Calculated properties

DFT (r2SCAN) run on ordered W₀.₅Mo₀.₅Re (Fm3̄m, No. 225) finished: shear modulus = 148 GPa, Young's modulus = 388 GPa
DFT (r2SCAN) run on Ca3As2 (P-3m1) finished: volume = 28.4 Å³ per atom
DFT (r2SCAN) run on GdVB₄ (gadolinium vanadium boride) (P6/mmm, No. 191) finished: bulk modulus = 213 GPa
r2SCAN+D4 run on chalcostibite-type CuSbSe₂ finished: net moment = 0.00 μB per atom
r2SCAN+D4 run on Br1 Hg1 I1 (Cm, No. 8) finished: net moment = 0.00 μB per atom
DFT (r2SCAN) run on SrBr2 (C2/m) finished: volume = 35.7 Å³ per atom [expt.: SrBr2 (P4/n): volume = 32.08 Å³/atom (diffraction)]
DFT (r2SCAN) run on LiCeNi₄As₄ (lithium cerium nickel arsenide) (Cmmm, No. 65) finished: largest atomic moment = 0.86 μB, magnetisation = 0.06 T, size of the spin polarisation at Fermi level = 14 %
optB86b-vdW run on Br1 Sb1 Se1 (Pnma, No. 62) finished: energy of formation = -0.41 eV per atom
r2SCAN+U fit to orders, Monte Carlo run on KLaBiFeO6 (C2/c), transition: Néel finished: Néel temperature by the fit to orders = 114 K
DFT-PBE run on Ta3BAs2 (P63/mmc) finished: shear modulus = 129.1 GPa, Young's modulus = 316 GPa
DFT (r2SCAN) run on K₆MgSi₈ (potassium magnesium silicide) (R3̄c, No. 167) finished: density = 1.65 g/cm³, energy above competing phases = 46 meV/atom, cohesive energy = 3.03 eV/atom
HSE06 under pressure (with r2SCAN's cells and pressures) run on NaTl₂IrF₆ (sodium thallium iridium fluoride) (Fm3̄m, No. 225) finished: HSE06 gap's slope with the logarithm of the volume = -2.02 eV, least direct HSE06 gap's slope with the logarithm of the volume = -2.02 eV
DFT-PBE run on CsNaBi₃F₁₁ (cesium sodium bismuth fluoride) (P1, No. 1) finished: density = 5.36 g/cm³, energy above competing phases = 48 meV/atom, cohesive energy = 3.87 eV/atom
DFT (r2SCAN) run on MnTiO₃ (manganese titanium oxide) (R3c, No. 161) finished: net moment = 0.00 μB per atom
r2SCAN+U run on MgNi₄O₅ (magnesium nickel oxide) (R3̄m, No. 166) finished: net moment = 0.00 μB per atom
r2SCAN+rVV10 run on I2 La1 N1 Sr1 (Ima2, No. 46) finished: energy of formation = -1.75 eV per atom
DFT-PBE run on La₂TlGe₂ (lanthanum thallium germanide) (P4/mbm, No. 127) finished: density = 7.62 g/cm³, energy above competing phases = -26 meV/atom, cohesive energy = 4.31 eV/atom, states at Fermi level = 0.48 per eV per atom
HSE06+D3 run on CdI2 (R-3m) finished: theoretical least direct gap = 3.36 eV, density = 5.93 g/cm³ [expt.: CdI2 (P63mc): smallest direct gap = 3.8 eV (at an unstated temperature, by optical reflectivity, on a single crystal); CdI2 (α, hexagonal): density = 5.67 g/cm³ (303 K)]
r2SCAN+U run on β-LiFePO₄ finished: largest atomic moment = 3.46 μB, magnetisation = 0.00 T, lead of parallel spins over the best other order = -5 meV per magnetic atom [expt.: LiFePO4 (Pnma): ordered moment = 4.09 μB (for Fe); LiFePO4 (orthorhombic olivine, Pnma): saturation moment per atom = 0.6286 μB (single crystal, in a saturating field, 5 K, pulsed-field magnetization)]
DFT (r2SCAN) run on TlAgHfSe₃ (thallium silver hafnium selenide) (Cmcm, No. 63) finished: energy of formation = -0.91 eV per atom
a test of r2SCAN+U's magnetic order (no splitting calculated) run on CsMn₂F₆ (cesium manganese fluoride) (Imma, No. 74) finished: mean altermagnetic splitting in HSE06 = 0.000 eV
DFT (r2SCAN) run on Hf-Co-Zn compound Hf₄CoZn₃ (Im3̄m, No. 229) finished: theoretical band gap = 0.00 eV
r2SCAN+rVV10 run on Sr₃Zn₂As₄ (strontium zinc arsenide) (C2/m, No. 12) finished: energy of formation = -1.04 eV per atom
DFT (r2SCAN) run on LuCuMg₃S₅ (lutetium copper magnesium sulfide) (Imm2, No. 44) finished: net moment = 0.00 μB per atom
DFT-PBEsol run on SrHf₂TaN₅ (strontium hafnium tantalum nitride) (Cm, No. 8) finished: density = 9.49 g/cm³
r2SCAN+U run on RbNiO2 (C2/m) finished: energy of formation = -1.08 eV per atom
r2SCAN+rVV10 run on AgHgCl₃ (silver mercury chloride) (R3c, No. 161) finished: shear modulus = 5 GPa, Young's modulus = 16 GPa
r2SCAN+rVV10 run on K₂AgIrCl₆ (potassium silver iridium chloride) (P3̄m1, No. 164) finished: energy of formation = -1.35 eV per atom
r2SCAN+U run on Cr1 F2 O1 (Cc, No. 9) (remark: the magnetic order is undecided) finished: net moment = 0.50 μB per atom
DFT-PBE run on Cr2 O7 P2 (C2/m, No. 12), compare: mixture finished: volume in PBE = 12.43 Å³ per atom, formation energy in PBE = -1.903 eV per atom, largest moment on an atom in PBE = 3.01 μB [expt.: Cr2 O7 P2 (C2/c): volume = 11.83 Å³/atom (140 K, diffraction)]
hybrid DFT (HSE06) run on Ag1 Cs2 P1 S4 (Fddd, No. 70) finished: theoretical band gap = 3.37 eV
DFT (r2SCAN) run on Ti2OF5 (I4/mmm) finished: net moment = 0.12 μB per atom